Computed values

In the lab, BeGeN2 (Pmc21) shows a band gap of 4.9 eV (powder, diffuse reflectance).
Task: estimate the HSE06 result for BeGeN2 (space group Pna21).
Answer: calculated band gap 5.10 eV

Task: estimate the r2SCAN result for Sc5CN4 (space group I4/m).
Answer: bulk modulus 201 GPa

Q: What does HSE06 give for ZrHfO4 (space group P-4m2)?
A: The volume is 11.1 Å³ per atom.

Task: estimate the r2SCAN result for Ni4Hf3Si4 (space group Immm).
Answer: density 9.63 g/cm³, energy above competing phases -24 meV/atom, cohesive energy 6.00 eV/atom and states at Fermi level 0.22 per eV per atom

Q: What does r2SCAN give for the (310) surface of ScTiN (space group Cmmm)?
A: The work function is 3.39 eV.

Q: What does HSE06 give for Ti3Ac4O12 (space group R-3)?
A: The calculated least direct gap is 4.59 eV and the calculated band gap with spin-orbit coupling is 4.47 eV.

Task: estimate the r²SCAN+rVV10 result for the (0001) surface plane of Zr2Sc7N6 (space group P-31m).
Answer: work function 4.60 eV

Task: estimate the r2SCAN result for Al3Ga3Cu2TeS9 (space group P1).
Answer: formation energy -0.87 eV per atom